Simulation summary

r2SCAN predicts that Ba2UNiO6 in Fm-3m has a shear modulus (Hill average) of 58.57 GPa, a Young's modulus (Hill average) of 152.1 GPa, an elastic constant C11 of 196.2 GPa, an elastic constant C12 of 90.92 GPa, an elastic constant C44 of 62.88 GPa and a largest spin moment on one atom of 1.621 μB.

PET-OMat-S (machine-learned potential) gives Hf2PtNiSi4 in Pm (+0.75% biaxial strain in the (001) plane) a volume of 15.1 Å³ per atom.

LDA predicts that bcc SF6 in Im-3m (at 2 GPa) (remark: doubtful: the pseudopotential, basis or grid may have caused an error) has a volume of 11.5 Å³ per atom. Measurements on SF6 (C2/m) at ambient pressure find a volume of 12.64 Å³/atom (diffraction).

PBEsol+DMFT predicts that Ba2TiTaO6 in Fm-3m (at 1.5 GPa) has a largest lasting moment of a d shell in the paramagnet of 0.353 μB, a largest instantaneous moment of a d shell of 1.306 μB and a mass enhancement of the quasiparticles of 1.552.

r2SCAN predicts that Hg6S5Se in C222 has a volume of 26.6 Å³ per atom.

SCAN gives Sc2SbS in R-3m a volume of 21.1 Å³ per atom.

MACE-MPA-0 (machine-learned potential) predicts that BaLaMn2S5 in P4/mmm (+1.5% biaxial strain in the (001) plane) has an energy relative to the unstrained cell of 4.522 meV/atom and a mean in-plane stress, positive in tension of 2.076 GPa.

r2SCAN predicts that Cu2O in P4_2/mnm has an energy of formation of -0.28 eV per atom. In the lab, Cu2O (cuprite, Pn-3m) shows a formation enthalpy of -168.6 kJ/mol, or -0.5825 eV/atom (298 K).

MGGAC predicts that RbKCdTe in F-43m has a calculated smallest direct gap of 1.978 eV.

MS-PBEl predicts that TiPdSi in P4/nmm has a calculated band gap of 0.00 eV.

r2SCAN gives Ti2Ru2CoCuAl2 in P-4m2 a calculated band gap of 0.00 eV.

HSE06+D3(BJ) predicts that Sn3S3Se2Te in P3m1 (-0.8% biaxial strain in the (0001) plane) has a calculated band gap of 0.00 eV.

LDA gives TiIrCoPt in F-43m an energy of formation of -0.24 eV per atom.

PBEsol gives Zr3Ti2Si3 in Cmcm (-1% biaxial strain in the (100) plane) a density of states within about 0.4 eV of the Fermi level of 0.818 states/eV per atom, an energy relative to the unstrained cell of 1.700 meV/atom and a mean in-plane stress, positive in tension of -1.659 GPa.

PET-OMat-S (machine-learned potential) predicts that LaRuPbSi in P2_1/m (+2% uniaxial strain along [010]) has a volume of 22.9 Å³ per atom.

PBEsol gives V4ZnC2As in P-6m2 (+1.5% uniaxial strain along [11-20]) a density of states within about 0.2 eV of the Fermi level of 0.531 states/eV per atom, an energy relative to the unstrained cell of 2.296 meV/atom and a uniaxial stress, positive in tension of 4.168 GPa.